Crystal	Space group	System	Functional	Theoretical minimum vertical band gap [eV]	measured
rhombohedral Zr2PtNiSn2	R3m, No. 160	-3% [1-100] uniaxial strain	GW (G0W0 from PBE)	1.219	-
rutile (titanium dioxide)	-	+1% [100] uniaxial strain	r2SCAN	2.387	unstrained TiO2 (rutile, P42/mnm): smallest direct gap 3.2 eV
orthorhombic zirconium germanate	Cmmm, No. 65	-	PW91	1.440	-
h-boron nitride	P63/mmc, No. 194	-	LDA	3.439	BN (hexagonal (h-BN), P63/mmc): smallest direct gap 6.45 eV (film, doped, 300 K, photocurrent excitation spectroscopy)
1T-hafnium disulfide	P-3m1, No. 164	+1% [1-100] uniaxial strain	HSE06@PBE	2.801	-
rhombohedral In5AlN6	R3, No. 146	(0001) plane strained biaxially by -1.2%	HSE06@PBE	1.070	-
ScPb2NbO6	Amm2	-	HSE06	3.888	ScPb2NbO6 (alloy, Pm-3m): band gap 3.2 eV (optical absorption edge)
rhombohedral Y3Sc2Al2N7	R3m, No. 160	(0001) plane strained biaxially by -1.5%	BLYP	0.902	-